Calculated properties

crystal, space group, case, method, remark, result, measured
Al2InScN4, Pm, "C_N (next to 3 Al and 1 In), 1 out of 16", MACE-MPA-0 (machine-learned potential), -, substitution energy 2.87 eV, -
2H-WS2, P63/mmc, "atomically thin sheet, thickness 1 layer", rev-vdW-DF2, -, calculated smallest direct gap 1.885 eV, bulk WS2 (P63/mmc): smallest direct gap 1.97 eV (spectroscopic ellipsometry)
CdZn2Mg3Te6, P31m, "(10-10) surface plane, 20.1 Å thin film", DFT-r2SCAN, -, calculated smallest direct gap 2.218 eV, -
Ge2Bi2S2Te3, Cm, -, HSE06@PBE, "doubtful: the k-points may have missed a band edge, or a crossing of bands", calculated band gap 0.39 eV, -
ordered Cd0.5Zn0.5Se, R3m, "(11-20) surface plane, 8.3 Å thin film", DFT-PBEsol, -, calculated smallest direct gap 1.584 eV, "bulk Cd0.5Zn0.5Se (alloy, F-43m): band gap 2.1 eV (experimental value quoted from Adachi's 2009 compilation)"
ordered NbSe1.5Te0.5, P3m1, -, DFT-PBE, doubtful: it includes the strain energy of another functional's geometry, formation energy -0.74 eV per atom, -
GaIn5Se6, -, atomically thin sheet, DFT-PBEsol, doubtful, electron affinity 4.35 eV, -
Cu2ScN2Cl, P-6m2, -, PET-MAD-S 1.6 (machine-learned potential), -, formation energy -0.44 eV per atom, -
GaIn3Se3S, P3m1, "Ga_S^{×}, 32-atom supercell, referenced to the pure elements", PBE+D3(BJ), -, formation energy 2.45 eV, -
Li2TaNbO6, R3, -, DFT-PBE, -, calculated widest gap near the Fermi level 3.599 eV; calculated gap between filled and empty levels 3.599 eV, -
Bi2Te2Se, R-3m, -, PBE+D3(BJ), -, formation energy -0.30 eV per atom, "formation enthalpy -101.6 kJ/mol, or -0.2106 eV/atom (powder, 298 K, EMF of concentration cells)"
Al2InSb3, P3m1, -, PET-MAD-S 1.6+D3(BJ) (machine-learned potential), -, volume 30.7 Å³ per atom, -
ZnCaO2, R-3m, "(11-20) surface plane, 6.4 Å thin film", BLYP+D3, -, ionization potential 3.50 eV, -
Sn2PbSeTe2, P3m1, "(11-20) surface, 4.4 Å film", DFT-PBE, -, ionization potential 4.47 eV, -
GeBi2Se2Te2, R3m, "sheet, 1 layer", rev-vdW-DF2, -, mean distance to the nearest neighbour 2.944 Å; height between the outermost atoms 10.95 Å; lattice constant a 4.186 Å, -
MoW2Si6, Fmmm, "(010) surface plane, 11.8 Å thin film", DFT-r2SCAN, -, density of states within about 0.2 eV of the Fermi level 0.329 states/eV per atom, -
AuPd, -, "film, in (110) orientation,, ~10 Å thick ({100} of the parent cubic lattice), outermost Au replaced by Pt", DFT-PBE, doubtful, work function 5.43 eV, -
Al9Sc9S2N16, P31m, far configuration, DFT-HSE06, -, calculated widest gap near the Fermi level 3.449 eV; calculated gap between filled and empty levels 0.000 eV; net spin moment of the cell 2 μB; largest spin moment on one atom 0.179 μB, -
RhCuAl4, I422, -, DFT-PBE, -, lattice constant a 6.037 Å; lattice constant c 5.036 Å, -
PdSe2, Pa-3, "As substituting for Se, 1 in 16", optB88-vdW, -, density of states within about 0.4 eV of the Fermi level 0.552 states/eV per atom, -
rhombohedral Bi2Te3, R-3m, "atomically thin sheet, thickness 1 layer", PET-OMat-S+D3(BJ) (machine-learned potential), -, cleavage energy 0.40 J/m², -
rock-salt AgCl, -, "(001) surface plane, 16.6 Å thin film", PBE0@PBE, -, calculated smallest direct gap 4.571 eV, bulk AgCl (Fm-3m): smallest direct gap 5.15 eV
WMoN2, P3m1, "V substituting for W (site 2 of 3), 16.7% V", DFT-PBE, -, density of states within about 0.4 eV of the Fermi level 0.716 states/eV per atom; spin polarisation near the Fermi level 2.63 %; net spin moment of the cell 0.509 μB; largest spin moment on one atom 0.406 μB, -
Ag, Fm-3m, "(111) surface plane, 4.8 Å thin film", DFT-PBE, -, surface energy 0.72 J/m², Ag (Fm-3m): mean surface energy 1.14 J/m² (crystal-vapour)
Ge3SSeTe, Cm, "(010) surface plane, 4.0 Å thin film", DFT-PBE, -, surface energy 0.16 J/m², -
rutile MgF2, P42/mnm, "(001) surface plane, 7.7 Å thin film", HSE06@PBE, -, calculated band gap 8.09 eV, bulk MgF2 (P42/mnm): band gap 12.4 eV (reflectance)
PAsO4, Pnma, "sheet, 1 layer", HSE06@PBE, -, ionization potential 10.07 eV, -
SnGeSeTe, R3m, "(11-20) surface plane, 10.6 Å thin film", DFT-HSE06, -, calculated band gap 0.89 eV, -
HfSe2, -, sheet, DFT (LDA), -, ionization potential 5.79 eV, -
wurtzite GaN, P63mc, "(10-10) surface, 8.3 Å film", DFT-PBEsol, -, ionization potential 5.73 eV, GaN (P63mc): ionisation energy 7.5 eV (p-type; sum of electron affinity and band gap)
W3Se5S, -, atomically thin sheet, HSEsol, -, calculated band gap 2.23 eV, -
TaSnS2Se2, P2/m, -, WC, -, density of states within about 0.2 eV of the Fermi level 0.387 states/eV per atom, -